Computed values

1. CuScO2 doped to 10^19.4 cm⁻³ with magnesium, grown at 600 °C in 10^−1.5 bar of hydrogen with anion and copper shares of 0.2 and 0.5 respectively, and subsequently annealed at 600 °C: VASP (PBEsol with hybrid band edges) (remark: hydrogen from H2 or its compound with the anion, whichever gives it the lower chemical potential) log10 of the free hole concentration p in cm⁻³ 18.32, decimal logarithm of the compensation charge density in cm⁻³ 18, dopant supersaturation 0.105 eV
2. Sr2ZnF6 (space group C2/c): DFT (r2SCAN) ΔEf -3.63 eV per atom
3. Ag2CrO5 (space group C2/m): DFT (r2SCAN) ρ 4.62 g/cm3, E_hull (compound itself excluded from the hull) 84 meV atom⁻¹, cohesion energy 3.87 eV per atom, DOS at EF 0.19 per eV per atom
4. CsRhPtPb2 (space group Cccm): DFT (PBE) ρ 9.15 g/cm3, cohesion energy 3.73 eV per atom, DOS at EF 0.27 per eV per atom
5. Li8(O2)(PO4)2 (space group C2/m): hybrid DFT (HSE06) calculated direct gap Eg^dir 5.96 eV
6. niobium-doped WS2 containing 25 mol% MoS2, with a dopant concentration of 10^17.5 cm⁻³, grown at 1025 °C and anion share 1: VASP (PBEsol) log10 of the free hole concentration p in cm⁻³ 17.19, acceptor ionization energy EA 0.107 eV, dopant supersaturation -1.46 eV
7. gadolinium oxide chloride (GdOCl) (space group P4/nmm): DFT (r2SCAN) maximum local magnetic moment 6.86 Bohr magnetons, μ_0M_s 0.00 T, energy change from FM to the most stable non-FM ordering -4 meV per magnetic atom
8. AgSe (space group C2/m): r²SCAN+rVV10 magnetization M 0.00 Bohr magnetons per atom
9. Os (substrate)/Co3/Cu2 (cap): Quantum ESPRESSO (ultrasoft) work function W 4.62 eV, work of separation of the capping layer 3.74 J/m2
10. Heusler Pd2TiSn: r²SCAN+rVV10 magnetization M 0.00 Bohr magnetons per atom
11. benitoite-type BaSnSi3O9: DFT (r2SCAN) ρ 4.12 g/cm3, E_hull (compound itself excluded from the hull) -28 meV atom⁻¹, cohesion energy 6.10 eV per atom
12. LaNiGaGe (space group Cmcm): DFT-LDA ρ 7.67 g/cm3, DOS at EF 0.54 per eV per atom
13. ZrNb2B6 (space group P6/mmm): DFT (r2SCAN) volume per atom 9.6 Å3/atom
14. LuI2 (space group P-3m1): r²SCAN+rVV10 ρ 7.02 g/cm3, E_hull (compound itself excluded from the hull) 138 meV atom⁻¹, cohesion energy 3.73 eV per atom, DOS at EF 0.52 per eV per atom
15. Cu2PS3 (space group C2/m): DFT (r2SCAN) volume per atom 18.3 Å3/atom
16. Zr5Sn4 (space group P63/mcm): DFT (r2SCAN) ΔEf -0.65 eV per atom
17. LiBi2Hf4N3 (space group P63mc): the learned potential PET-MAD, at its own relaxed structure and not DFT's mean atomic volume of the MLFF-optimized structure 15.93 Å3/atom, formation energy from a machine learning potential at its own optimized geometries -1.185 eV per atom, machine-learned force field energy above the hull of competing phases at MLFF-optimised geometries 82 meV atom⁻¹
18. sample of AlSb grown at 700 °C (anion share 0.9) with 10^20.62 Zn and 10^20.3 Te dopant atoms per cubic centimeter: VASP (PBEsol with hybrid band edges) log10 of the free hole concentration p in cm⁻³ 19.88, acceptor ionization energy EA 0.0335 eV, dopant supersaturation 0.114 eV
19. 2H-barium cobaltate: r²SCAN+U (remark: the magnetic order is undecided) maximum local magnetic moment 0.97 Bohr magnetons, μ_0M_s 0.18 T, energy change from FM to the most stable non-FM ordering 0.0 meV per magnetic atom; vs measured: ordered moment = 0.53 μB (for Co, by neutron diffraction, on a powder)
20. Pd/Pt(111) at −2% strain, 180 °C: our DFT code (PBE) d-band center relative to the Fermi level -1.95 eV, energy of the most favorable exchange with the second layer -0.08 eV, frequency of the M–CO stretching mode for atop-bound CO 458 1/cm, C–O stretching mode of atop-bound CO 2062 1/cm
21. KBrCl2 (space group Pnma): r²SCAN+rVV10 magnetization M 0.00 Bohr magnetons per atom
22. Ba3MgS3Cl2 (space group P63/mcm): r²SCAN+rVV10 ΔEf -2.37 eV per atom
23. Si: the Si(001) surface with 3 Cl, 1 P and 1 Si added, structure c62853: our DFT code (PBEsol) energy relative to the initial configuration 0.54 eV
24. ZrNF (space group P21/c), (100) surface: DFT (r2SCAN) specific surface energy 0.82 J/m2
25. rhombohedral calcium monouranate: hybrid DFT (HSE06) calculated direct gap Eg^dir 4.13 eV
26. Si(111) terminated with 2/3 CH3 and 1/3 Br under −2% strain: DFT (PBEsol) (remark: counted from the hydrogen-terminated face) induced surface stress Δσs -0.348 N/m
27. ordered LaGa0.5Al0.5O3 (space group R-3): DFT (r2SCAN) magnetization M 0.00 Bohr magnetons per atom
28. YTiRh (space group P4/nmm): DFT (r2SCAN) ρ 6.35 g/cm3, E_hull (compound itself excluded from the hull) 49 meV atom⁻¹, cohesion energy 5.37 eV per atom, DOS at EF 1.34 per eV per atom
29. HoScBr2Cl4 (space group F222): r²SCAN+rVV10 (remark: 4f moments left out) magnetization M 0.00 Bohr magnetons per atom
30. NV⁻ in diamond, 0.5% ¹³C: our DFT code (PBE, 216 sites) and PyCCE Fermi contact interaction for carbon-13 at C1 119 MHz, number of nuclear quantum memories per colour centre 0.176, Ramsey decay time 3.93 µs, T2^Hahn 1.93 ms
31. (201)-oriented LaPd2Si surface (space group Pnma): DFT (r2SCAN) specific surface energy 1.11 J/m2
32. TiNi12Si3 (space group Im-3m), C_{i}: DFT (r2SCAN) C binding energy (one added atom) -1.76 eV, ΔV on adding one C atom 8.7 Å^3, ΔM_tot of the cell on adding one C atom 0.00 Bohr magnetons